Calculated properties

tetragonal In₂BaSb [P4mm] | HSE06 | lowest zone-center optical phonon frequency (negative if imaginary): 57.35 1/cm
Cd6TeS4Se [Cm] | PBEsol | formation enthalpy: -0.58 eV per atom
pyrophanite (TiMnO₃) [R3̄] | MACE-MPA-0 (machine-learned potential) | lowest zone-center optical phonon frequency (negative if imaginary): 151.4 1/cm
orthorhombic CuK₂Br [Cmcm] | r²SCAN (remark: without LO-TO splitting) | highest phonon wavenumber at q = 0 (without LO–TO splitting): 232 1/cm
WZ InP, +0.75% uniaxial strain along [1-100] | WC | calculated energy band gap: 0.58 eV [measured: InP (P63mc): band gap = 1.42 eV (nanostructure, 300 K, photoluminescence)]
tetragonal In₂AgPS₂ [I4̄m2], on the lattice of AgIn2AsS2 | LDA (remark: doubtful: the gap is so narrow that the bands may be crossed or inverted) | calculated energy band gap: 0.03 eV
hexagonal Zn₅Sr [P6/mmm], on the lattice of SrPt5 | r²SCAN (remark: without LO-TO splitting) | highest phonon wavenumber at q = 0 (without LO–TO splitting): 189 1/cm
monoclinic ZnCdMgTeSe₂ [Pm] | r2SCAN-L (remark: doubtful: it includes the strain energy of another functional's geometry) | excess enthalpy over a mechanical mixture of R3m MgCdZnTe₃ and R3m MgCdZnSe₃: 8.564 meV per atom